DFT results

SnGe₂C (#25) by DFT-r2SCAN -> density 5.984 g/cm³, mean distance to the nearest neighbour 2.181 Å
PrKS₂ (#166) by DFT-PBEsol -> lattice constant a 4.138 Å, lattice constant c 21.68 Å, density 3.782 g/cm³, mean distance to the nearest neighbour 2.910 Å, mean distance from Pr to its 6 nearest neighbours 2.814 Å [measured: a = 4.185, c = 21.75 Å (α-NaFeO2 type, X-ray diffraction)]
La₃MgO (#221) by DFT-PBEsol -> lowest optical phonon at the zone centre (negative if imaginary) 75.82 cm⁻¹, electron-phonon coupling constant λ 0.401, electrons' mean free path at 300 K 6.128 nm
ScTa5 (Cmmm) by rSCAN -> density of states within about 0.2 eV of the Fermi level 1.382 states/eV per atom
purple plague (AuAl₂), -1.2% (001) biaxial strain by DFT-r2SCAN -> density 7.742 g/cm³, mean distance to the nearest neighbour 2.596 Å, shortest distance from Al to its first shell of neighbours 2.596 Å, longest distance from Al to its first shell of neighbours 2.596 Å, strain normal to the (001) plane 1.581 % [measured: unstrained AuAl2 (fcc, Fm-3m): density = 7.71 g/cm³ (X-ray density from lattice constant)]
Al₂Se₂Te (#71) by DFT-r2SCAN -> volume 24.0 Å³/atom
MnNaSb (#129), uniaxial strain ε = -1% along [100] by MACE-MPA-0 (machine-learned potential) -> volume 26.4 Å³/atom
K2TlVSe4 (I-42m), +1% uniaxial strain along [001] by DFT-HSE06 -> calculated smallest direct gap 2.192 eV, energy relative to the unstrained cell 0.460 meV/atom, uniaxial stress, positive in tension 0.468 GPa
GaBNP (Pmc21) by PBEsol on HSE06 bands+SOC -> electron mobility at 300 K (mean over directions) 362.7 cm²/(V s), electron mobility at 300 K (along the stress) 259.3 cm²/(V s), electron mobility at 300 K (across the stress, on average) 414.3 cm²/(V s), hole mobility at 300 K (mean over directions) 188.6 cm²/(V s), hole mobility at 300 K (along the stress) 434.8 cm²/(V s), hole mobility at 300 K (across the stress, on average) 65.54 cm²/(V s)
TiSnHf₂O₈ (#35) by DFT-r2SCAN -> formation energy -3.15 eV/atom
Au2BrI (P-421m), at 0.5 GPa by rVV10 -> calculated smallest direct gap 1.246 eV
Cu3Au-type SnPt₃ by PET-OMAD-S (machine-learned potential) -> formation energy -0.40 eV/atom [measured: formation enthalpy = -200 kJ/mol (give or take 0.022, at 298 K, by direct calorimetry)]
AlGaZn₃O₆ (#160) by DFT (LDA) -> calculated smallest direct gap 1.358 eV
ScAg₂NaCl₆ (#148), uniaxial strain ε = +1% along [11̄00] by DFT-r2SCAN -> lowest optical phonon at the zone centre (negative if imaginary) 32.33 cm⁻¹, mean electronic relative permittivity 3.435, long-wavelength refractive index (mean over directions) 1.853
Al₄CdAs₄Se (#160) by r2SCAN+D3(BJ) -> mean electronic relative permittivity 7.936, long-wavelength refractive index (mean over directions) 2.817, birefringence (extraordinary less ordinary index) 0.049
Cu₂AgSbTe₄ (#121) by DFT-PBEsol -> calculated band gap 0.00 eV